Simulation summary

With PBEsol0, we obtain for CdZn3S4 (space group P3m1) (+2.4% uniaxial strain along [0001], other dimensions held) a theoretical band-gap energy of 3.01 eV. Experiment gives Cd0.25Zn0.75S (alloy, P63mc) a band gap of 3.2 eV (film, optical absorption).